Task: estimate the GFN1-xTB (tight binding) result for rock-salt InN (Fm-3m) (+1.5% (001) biaxial strain, out-of-plane dimension fixed) (remark: without LO-TO splitting).
Answer: highest optical phonon frequency at Γ 266 cm⁻¹
Experiment gives InN (F-43m) a highest zone-centre phonon of 457 cm⁻¹ (film, Raman scattering).